First-principles data

HISS run on Ta2W in #2 finished: volume per atom = 17.2 Å³ per atom
HSE06+BSE run on perovskite TaKO3 finished: refractive index n at 589 nm with electron-hole interaction = 2.385 [expt.: refractive index = 2.2256 (single crystal, at 633 nm, refractive index at 1539 nm)]